Calculated properties

Formula; Symmetry; System; measured; Method; Remark; Result
W2Mo; Cmme, orthorhombic; (001) in-plane biaxial strain of +1.2%; -; EAM (force field); -; atomic volume 16.0 Å3/atom
ordered Sn0.5Si0.5O2; P2_1/c, monoclinic; +2.4% (001) biaxial strain, out-of-plane dimension fixed; -; DFT (PBEsol); -; "harmonic average of the effective mass of holes over crystal directions 1.484 m0; E_strained − E_unstrained 15.91 meV atom⁻¹; average in-plane normal stress (+ tensile, − compressive) 10.64 GPa"
WTiO4; Cmmm, orthorhombic; -; -; DFT (PBE); -; D(E) averaged from about 0.2 eV below to about 0.2 eV above EF 0.628 states/eV per atom
δ-GaSe; P63mc; +3% biaxial strain in the (0001) plane; -; MACE-MPA-0+D3(BJ) (machine-learned potential); -; "E_strained − E_unstrained 13.94 meV atom⁻¹; average in-plane normal stress (+ tensile, − compressive) 2.887 GPa"
Fe3Ni3Se8; C2/m, monoclinic; -; -; optB88-vdW; doubtful: it includes the strain energy of another functional's geometry; formation enthalpy -0.08 eV/atom
Fe2Co2Ni; R3m, rhombohedral; (0001) in-plane biaxial strain of -1.5%; -; MEAM (force field); -; atomic volume 11.1 Å3/atom
YGaP2; P3m1, trigonal; -; -; r2SCAN+rVV10; without LO-TO splitting; highest optical phonon frequency at Γ 354 cm-1
ordered Mg0.25Cd0.75O; Pm, monoclinic; -; -; DFT (PBEsol); -; atomic volume 15.1 Å3/atom
ordered LiCl0.8Br0.2; I4/mmm, tetragonal; -; -; DFT (PBEsol); -; "wavenumber of the lowest-lying optical phonon at the Brillouin zone centre (negative if imaginary) 64.12 cm-1; average ε∞ 3.163"
distrontium nitride (Sr2N); R-3m, rhombohedral; -; -; DFT-LDA; -; atomic volume 26.8 Å3/atom
ZnSiN2; P-6m2; -; -; DFT-LDA; doubtful: the cell is unstable against strain in DFT; "elastic stiffness constant C11 347.1 GPa; elastic stiffness constant C12 373.5 GPa; elastic stiffness constant C13 3.69 GPa; elastic stiffness constant C33 157.9 GPa; elastic stiffness constant C44 9.57 GPa"
δ-molybdenum mononitride; P6_3mc, hexagonal; (0001) in-plane biaxial strain of +0.5%; unstrained MoN (P63mc): volume 10.01 Å³/atom (diffraction); DFT (PBE); -; atomic volume 10.2 Å3/atom